hexagonal BiCl3 [P6_3/m, hexagonal] by r2SCAN -> volume 26.4 Å³ per atom [expt.: BiCl3 (Pna21): volume 27.58 Å³/atom (diffraction)]
rhombohedral Ti2CaBaO6 [R3m, rhombohedral] by r2SCAN -> volume 12.3 Å³ per atom
Nb2CGe MAX phase [P6_3/mmc, hexagonal] by MACE-MPA-0 (machine-learned potential) -> volume 14.4 Å³ per atom
hexagonal ScCuO2 [P-6m2, hexagonal], at 2.5 GPa by PBEsol -> volume 11.8 Å³ per atom [expt.: ScCuO2 (P63/mmc) at ambient pressure: volume 12.79 Å³/atom (250 K, diffraction)]